When Ir substituting for V in alpha-Cu3V2O8 in P-1 (1 in 4) is calculated with M06-SX (remark: doubtful), the calculated max. energy gap near EF is 2.569 eV, the calculated E_LUMO − E_HOMO is 2.569 eV, the net spin magnetization integrated over the cell is 2 Bohr magnetons and the largest on-site spin moment is 0.790 Bohr magnetons. Measurements on undoped Cu3V2O8 (P-1) find a band gap of 2.18 eV (powder, diffuse reflectance).
When a substitutional sodium impurity at the rubidium site in RbTlS in R3m, No. 160 (1 in 12) is calculated with r2SCAN+D3(BJ), the calculated max. energy gap near EF is 1.798 eV and the calculated E_LUMO − E_HOMO is 1.798 eV.
We ran mBEEF on Cu substituting for Sn in ilmenite CdSnO3 in R-3 (1 in 8) and found that its calculated max. energy gap near EF is 0.762 eV and its calculated E_LUMO − E_HOMO is 0.000 eV. In the lab, undoped CdSnO3 (ilmenite, R-3) shows a band gap of 3.07 eV.
We ran r2SCAN50 on a neutral Cs vacancy (10-fold site) in Cs3PdH5 in P4/mbm (36-atom cell) and found that its calculated max. energy gap near EF is 3.344 eV, its calculated E_LUMO − E_HOMO is 1.946 eV and its largest on-site spin moment is 0.194 Bohr magnetons.
We ran DFT-HSE06 on Y₂ZnMnO₆ in C2/m, No. 12 and found that its calculated max. energy gap near EF is 3.420 eV, its calculated E_LUMO − E_HOMO is 3.420 eV and its largest on-site spin moment is 2.745 Bohr magnetons.
When MgSn₂O₃ in Pmmn, No. 59 is calculated with sX-LDA, the calculated max. energy gap near EF is 1.150 eV and the calculated E_LUMO − E_HOMO is 1.150 eV.
We ran r2SCAN+D4 on Ga₆N₃P₂As in C222, No. 21 and found that its calculated max. energy gap near EF is 1.088 eV and its calculated E_LUMO − E_HOMO is 1.088 eV.
We ran DFT-HSE06 on Ga₂Al₅SiP₂Sb₆ in P1, No. 1 (far pair) and found that its calculated max. energy gap near EF is 0.507 eV and its calculated E_LUMO − E_HOMO is 0.000 eV.
When a substitutional indium impurity at the tin site in WSnO₄ in P2₁3, No. 198 (1 in 4) is calculated with DFT-r2SCAN, the calculated max. energy gap near EF is 1.458 eV and the calculated E_LUMO − E_HOMO is 0.986 eV. Measurements on undoped WSnO4 (β, P213) find an optical gap of 2.91 eV (powder, microcubes).
We ran HSEsol on a substitutional oxygen impurity at the sulfur site in a sheet of BiSF (25% O) and found that its calculated max. energy gap near EF is 2.453 eV and its calculated E_LUMO − E_HOMO is 2.453 eV.
We ran HISS on Cs₂V₅O₁₃ in I4mm, No. 107 (remark: doubtful) and found that its calculated max. energy gap near EF is 3.307 eV.
We ran MVS on a substitutional rhenium impurity at the tantalum site (3-fold site) in hexagonal perovskite Ba₅Ta₄O₁₅ (1 in 4) and found that its calculated max. energy gap near EF is 2.116 eV and its calculated E_LUMO − E_HOMO is 0.000 eV. In the lab, undoped Ba5Ta4O15 (hexagonal layered perovskite, P-3m1) shows an optical gap of 3.97 eV (powder, 298 K, UV-vis diffuse reflectance).
We ran r2SCAN+SOC on RbLaTl₂Br₆ in R3, No. 146 and found that its calculated max. energy gap near EF is 3.853 eV and its calculated E_LUMO − E_HOMO is 3.853 eV.
When a neutral nickel monovacancy (site 2 of 2) in ScNi₂AsO₆ in R3, No. 146 (40-atom cell) is calculated with DFT-PBEsol, the calculated max. energy gap near EF is 0.540 eV and the calculated E_LUMO − E_HOMO is 0.000 eV.
When Cs substituting for K in K2CdO2 in Pbcn (1 in 16) is calculated with DSH, the calculated max. energy gap near EF is 4.370 eV and the calculated E_LUMO − E_HOMO is 4.370 eV.
When YScN₂ in Pmmm, No. 47 is calculated with mBJ, the calculated max. energy gap near EF is 1.014 eV and the calculated E_LUMO − E_HOMO is 1.014 eV.
When a substitutional copper impurity at the magnesium site (site 3 of 3) in Mg₃Cd₂Zn₂O₇ in Cm, No. 8 (1 in 9) is calculated with GW (G₀W₀@r2SCAN), the calculated max. energy gap near EF is 1.800 eV and the calculated E_LUMO − E_HOMO is 1.800 eV.
We ran DFT-PBEsol on La2CrO6 in C2/c and found that its calculated max. energy gap near EF is 2.004 eV and its calculated E_LUMO − E_HOMO is 2.004 eV. Measurements on La2CrO6 (C2/c) find a band gap of 2.39 eV (powder, diffuse reflectance absorption edge).
When rhombohedral beta-CuCNS is calculated with PBE0-1/3, the calculated max. energy gap near EF is 4.947 eV and the calculated E_LUMO − E_HOMO is 4.947 eV. Experiment gives CuCNS (R3m) a band gap of 3.6 eV (beta, hexagonal (rhombohedral), powder, UV-visible absorption).
When Th₃N₄ in R3̄m, No. 166 is calculated with DFT-HSE06, the calculated max. energy gap near EF is 2.386 eV and the calculated E_LUMO − E_HOMO is 2.386 eV. Measurements on it find a band gap of 1.7 eV.
When a substitutional arsenic impurity at the selenium site in Ga₂SeTe₂ in Cc, No. 9 (1 in 6) is calculated with r2SCAN+D3(BJ)-ATM, the calculated max. energy gap near EF is 0.570 eV and the calculated E_LUMO − E_HOMO is 0.570 eV. Experiment gives undoped Ga2SeTe2 (defect zincblende with ordered vacancy planes, F-43m) a band gap of 1.22 eV (optical transmission and reflectance).
We ran PBE0-1/3 on I substituting for Cl (site 1 of 3) in CsCaMnCl6 in C2 (1 in 18) (remark: doubtful) and found that its calculated max. energy gap near EF is 3.062 eV.
When a neutral oxygen monovacancy (site 7 of 8) in Cd₃Ga₂GeO₈ in Cm, No. 8 (28-atom cell) is calculated with DFT-HSE06, the calculated max. energy gap near EF is 1.293 eV and the calculated E_LUMO − E_HOMO is 1.293 eV.
When a neutral selenium interstitial in MnCr₂Se₄ in P1̄, No. 2 (28-atom cell) is calculated with PBE0-1/3, the calculated max. energy gap near EF is 1.479 eV, the calculated E_LUMO − E_HOMO is 1.479 eV, the net spin magnetization integrated over the cell is 0.000 Bohr magnetons and the largest on-site spin moment is 4.451 Bohr magnetons.